Rb3As (P63/mmc), Ge substituting for As, 1 in 6; SCAN (remark: doubtful: it includes the strain energy of another functional's geometry); energy of substitution: 2.22 eV
GaIn$_{4}$Sb$_{2}$As$_{3}$ (Cm, #8); DFT (PBEsol); ΔE$_{mix}$ vs. Imm2 In$_{4}$GaSb$_{5}$ and Imm2 In$_{4}$GaAs$_{5}$: 8.875 meV atom⁻¹
KCdSb (P4/nmm), (100) surface, 7.2 Å film; RPBE; surface energy per unit area: 0.32 J/m²
barium hydride (Pnma, #62), substitutional lanthanum impurity at the barium site (LaBa), on 1 of 8 sublattice sites; r2SCAN+D3(BJ); calculated largest eigenvalue gap in the neighborhood of the Fermi level: 3.091 eV; calculated ε(lowest unoccupied) − ε(highest occupied): 0.000 eV
lanthanum metaphosphate (C222$_{1}$, #20), substitutional nitrogen impurity at the oxygen site (NO) (site 4 of 5), on 1 of 18 sublattice sites; AM05; calculated largest eigenvalue gap in the neighborhood of the Fermi level: 3.944 eV; calculated ε(lowest unoccupied) − ε(highest occupied): 0.461 eV
Si$_{3}$Ge$_{2}$Sn (P3m1, #156), neutral silicon vacancy (VSi) (next to 1 Si and 3 Sn), 24-atom supercell, elemental reference states; PET-OMat-S (machine-learned potential); energy of formation: 1.40 eV
cubic perovskite potassium magnesium trifluoride, substitutional copper impurity at the magnesium site (CuMg), on 1 of 8 sublattice sites; DFT (PBEsol); total spin moment m$_{s}$ of the cell: 1 μ_B; largest local magnetic moment (spin contribution): 0.754 μ_B
rocksalt indium(III) nitride; LAK; atomic volume: 13.0 A^3/atom; vs expt.: InN (P63mc): volume = 15.39 Å³/atom (diffraction)
Ni$_{2}$YSi$_{2}$ (I4/mmm, #139), (100) slab, d$_{slab}$ = 7.9 Å; DFT (PBEsol); mean nearest-neighbour (NN) spacing: 2.365 Å; distance between the top and bottom atomic planes of the slab: 6.151 Å; shortest interatomic distance: 2.202 Å
Ni$_{2}$CaSi$_{2}$ (I4/mmm, #139), (100) slab, d$_{slab}$ = 7.9 Å; DFT (PBEsol); N(E) within ~0.2 eV of E$_{F}$: 0.553 states/eV per atom
SrGeTeS$_{6}$ (P312, #149), (11$\bar{2}$0) slab, d$_{slab}$ = 9.5 Å; SevenNet-0 (machine-learned potential) (remark: doubtful: the cells may differ in a second way, such as a distortion that only some of them made, so their differences needn't come from the stated change); surface energy per unit area: -0.16 J/m²
W$_{2}$S$_{3}$Te (Pmn2$_{1}$, #31), substitutional phosphorus impurity at the tellurium site (PTe), on 1 of 4 sublattice sites; PBE+D3(BJ); energy of substitution: 0.33 eV
GaInPAs (Pmn2$_{1}$, #31); GFN1-xTB (tight binding); bulk elastic modulus: 64 GPa
stishovite (silicon dioxide) (P4$_{2}$/mnm, #136), substitutional phosphorus impurity at the oxygen site (PO), on 1 of 16 sublattice sites; PBE0@PBE (remark: doubtful); calculated largest eigenvalue gap in the neighborhood of the Fermi level: 2.896 eV; vs expt.: undoped SiO2 (P42/mnm): optical gap = 8.75 eV (single crystal, 290 K, optical absorption threshold)
InScYN$_{3}$, thin film exposing the (010) face, ~7 Å thick, indexed on the ordered crystal's axes, outermost Y replaced by Al; HSE06 hybrid DFT; E$_{vac}$ − E$_{CBM}$: 3.52 eV
Bi2Sb2S3Te3 (Cm), sheet, 2 layers; PBE+D3(BJ) (remark: doubtful); E$_{vac}$ − E$_{CBM}$: 5.32 eV